DFT results

Experimentally, unstrained BN (3-layer polytype, R3m) has an optical gap of 5.95 eV (8 K, micro-photoluminescence).
Q: What does rMS-RPBEl give for r-BN (space group R3m) (+0.75% biaxial strain in the (0001) plane)?
A: The calculated band-gap energy is 4.45 eV.

Task: estimate the HSE06 result for Mg2CdHgSe4 (space group Pm) (+1.5% biaxial strain in the (100) plane).
Answer: calculated band-gap energy 1.73 eV